Calculated properties

Calculations on In2Ga3N5 (space group I-4m2) with AK13 yield a computed largest energy gap near the Fermi level of 1.219 eV and a computed energy gap between occupied and unoccupied states of 1.219 eV. Measurements on In2Ga3N5 (alloy, P63mc) find a band gap of 2.05 eV (film, optical transmission). Calculations on an O-for-N substitution (site 1 of 4) in In$_{3}$Ga$_{2}$AlN$_{6}$ (space group R3) (8.33% O doping) with AM05 yield a computed largest energy gap near the Fermi level of 0.269 eV and a computed energy gap between occupied and unoccupied states of 0.000 eV. With r2SCAN, we obtain for a Pb-for-Ti substitution in LiNbO3-type ZnTiO$_{3}$ (site fraction 1/8) a computed largest energy gap near the Fermi level of 2.561 eV and a computed energy gap between occupied and unoccupied states of 2.561 eV. When undoped ZnTiO3 (R-3) is measured, the band gap is 3.06 eV. Calculations on Se substituting for Te (next to 2 Mg and 2 Zn) in MgCdZnTe3 (space group Imm2) (1 in 15) with HSE06 yield a computed largest energy gap near the Fermi level of 2.106 eV and a computed energy gap between occupied and unoccupied states of 2.106 eV. Calculations on La$_{2}$S$_{2}$Po (space group P-3m1) with SOGGA yield a computed largest energy gap near the Fermi level of 1.549 eV and a computed energy gap between occupied and unoccupied states of 1.549 eV. With BEEF-vdW, we obtain for a neutral missing Ca atom (site 1 of 2) in Ca$_{4}$MgSe$_{5}$ (space group R-3m) (30-site supercell) a computed largest energy gap near the Fermi level of 2.440 eV and a computed energy gap between occupied and unoccupied states of 0.000 eV. With SCAN+rVV10, we obtain for a neutral F interstitial in RaHfS3 (space group Amm2) (30-atom cell) a computed largest energy gap near the Fermi level of 1.101 eV and a computed energy gap between occupied and unoccupied states of 0.000 eV. Calculations on Y2Sc3In2N7 (space group R3m) with HSE06 yield a computed largest energy gap near the Fermi level of 1.691 eV and a computed energy gap between occupied and unoccupied states of 1.691 eV. With PBEsol, we obtain for a La-for-Ba substitution (10-fold site) in BaBS$_{3}$ (space group P1) (site fraction 1/6) a computed largest energy gap near the Fermi level of 1.429 eV and a computed energy gap between occupied and unoccupied states of 0.000 eV. Calculations on a neutral missing S atom in Hf$_{3}$Sn$_{2}$S$_{2}$Se$_{8}$ (space group P-3m1) (45-site supercell) with CAM-B3LYP yield a computed largest energy gap near the Fermi level of 3.437 eV and a computed energy gap between occupied and unoccupied states of 3.437 eV. With r2SCAN0, we obtain for a Si-for-Bi substitution (site 2 of 3) in Bi$_{3}$InSe$_{6}$ (space group Cm) (site fraction 1/9) a computed largest energy gap near the Fermi level of 1.315 eV, a computed energy gap between occupied and unoccupied states of 1.315 eV, a net spin magnetic moment per cell of 1 μ_B and a maximum local spin moment of 0.296 μ_B. In experiments on Bi1.5In0.5Se3 (alloy, R-3m), the band gap is 0.6 eV (film, optical). Calculations on TlCdAsBr$_{6}$ (space group P312) with DD-PBE0 yield a computed largest energy gap near the Fermi level of 3.758 eV and a computed energy gap between occupied and unoccupied states of 3.758 eV. With HSE06, we obtain for a neutral missing Pb atom in MgPb$_{2}$SnS$_{4}$ (space group P-1) (32-site supercell) a computed largest energy gap near the Fermi level of 0.986 eV and a computed energy gap between occupied and unoccupied states of 0.986 eV. With rVV10, we obtain for ordered Hf$_{0.6}$Zr$_{0.4}$S$_{1.8}$Se$_{0.2}$ (space group P3m1) a computed largest energy gap near the Fermi level of 0.441 eV and a computed energy gap between occupied and unoccupied states of 0.441 eV. With B1WC, we obtain for Ni substituting for Cu in YScCu2O4 (space group P-3m1) (1 in 8) (remark: doubtful) a computed largest energy gap near the Fermi level of 2.858 eV. Calculations on a Sn-for-B substitution in wurtzite BP (6.25% Sn doping) with HLE17 yield a computed largest energy gap near the Fermi level of 1.573 eV and a computed energy gap between occupied and unoccupied states of 0.000 eV. In the lab, undoped BP (F-43m) shows a band gap of 2.0 eV (298 K). Calculations on a Bi-for-Te substitution (6-fold site) in K$_{2}$Te$_{3}$ (space group Pnma) (site fraction 1/24) with HSE12s yield a computed largest energy gap near the Fermi level of 0.805 eV, a computed energy gap between occupied and unoccupied states of 0.805 eV, a net spin magnetic moment per cell of 1 μ_B and a maximum local spin moment of 0.343 μ_B. Calculations on a N-for-O substitution (site 2 of 3) in BaV$_{2}$O$_{6}$ (space group C2/m) (site fraction 1/36) with PBEsol yield a computed largest energy gap near the Fermi level of 1.580 eV and a computed energy gap between occupied and unoccupied states of 0.904 eV. With HSE06, we obtain for an In-for-Zn substitution (next to 4 Te) in ordered ZnS$_{0.2}$Te$_{0.8}$ (space group Cm) (site fraction 1/25) a computed largest energy gap near the Fermi level of 1.763 eV and a computed energy gap between occupied and unoccupied states of 0.000 eV. With HSE06, we obtain for a vanadium-for-Ge substitution in alpha-PbO2-type GeO$_{2}$ (site fraction 1/8) (remark: doubtful) a computed largest energy gap near the Fermi level of 2.823 eV. When undoped GeO2 (rutile, P42/mnm) is measured, the band gap is 4.6 eV (single crystal, spectroscopic ellipsometry). With HSE06, we obtain for a Bi-for-Sb substitution (8-fold site) in BaCaZnSb$_{2}$ (space group Cmc2$_{1}$) (site fraction 1/12) a computed largest energy gap near the Fermi level of 0.546 eV and a computed energy gap between occupied and unoccupied states of 0.546 eV. With HSE06, we obtain for V2O5 (space group P-1) a computed largest energy gap near the Fermi level of 3.233 eV and a computed energy gap between occupied and unoccupied states of 3.233 eV. Experimentally, V2O5 (orthorhombic layered (Pmmn)) has an optical gap of 2.3 eV (single crystal, 300 K, transmission EELS). Calculations on InAl$_{4}$Te$_{7}$ (space group Pmn2$_{1}$) with MS0 yield a computed largest energy gap near the Fermi level of 1.733 eV and a computed energy gap between occupied and unoccupied states of 0.000 eV. Calculations on Al$_{3}$P$_{2}$As (space group P-4m2) with HLE16 yield a computed largest energy gap near the Fermi level of 2.651 eV and a computed energy gap between occupied and unoccupied states of 2.651 eV. Calculations on a neutral O vacancy (site 1 of 7) in Mg3CdZn3O7 (space group Cm) (28-atom cell) with PBEsol yield a computed largest energy gap near the Fermi level of 1.505 eV and a computed energy gap between occupied and unoccupied states of 1.505 eV. With HSE06, we obtain for a Lu-for-Pb substitution in PbSe$_{2}$ (space group I4/mcm) (site fraction 1/8) a computed largest energy gap near the Fermi level of 0.529 eV and a computed energy gap between occupied and unoccupied states of 0.000 eV. Calculations on a Zn-for-Na substitution in KNaOsCl$_{6}$ (space group P312) (site fraction 1/6) with CAM-B3LYP (remark: doubtful) yield a computed largest energy gap near the Fermi level of 1.798 eV. With HSE06, we obtain for neutral interstitial Te in ordered Cd$_{0.25}$Hg$_{0.5}$Zn$_{0.25}$Te (space group P-4m2) (32-site supercell) a computed largest energy gap near the Fermi level of 0.804 eV and a computed energy gap between occupied and unoccupied states of 0.804 eV. Calculations on a W-for-Fe substitution (site 1 of 2) in FeSi$_{2}$ (space group Cmce) (6.25% W doping) with WC (remark: doubtful) yield a computed largest energy gap near the Fermi level of 0.380 eV. Experiment gives undoped FeSi2 (β, Cmce) a band gap of 0.87 eV (pseudo-direct, approximate). Calculations on Ag$_{2}$SeO$_{4}$ (space group Fddd) with r2SCAN+D3(BJ)+SOC yield a computed largest energy gap near the Fermi level of 0.852 eV and a computed energy gap between occupied and unoccupied states of 0.852 eV. With HSE06, we obtain for Cu$_{2}$ZnSiS$_{2}$Se$_{2}$ (space group C2) a computed largest energy gap near the Fermi level of 2.092 eV and a computed energy gap between occupied and unoccupied states of 2.092 eV. Calculations on a Mo-for-Cu substitution in stannite-type Cu$_{2}$CdSiTe$_{4}$ (site fraction 1/8) with HSE06 yield a computed largest energy gap near the Fermi level of 0.325 eV, a computed energy gap between occupied and unoccupied states of 0.141 eV and a maximum local spin moment of 1.889 μ_B.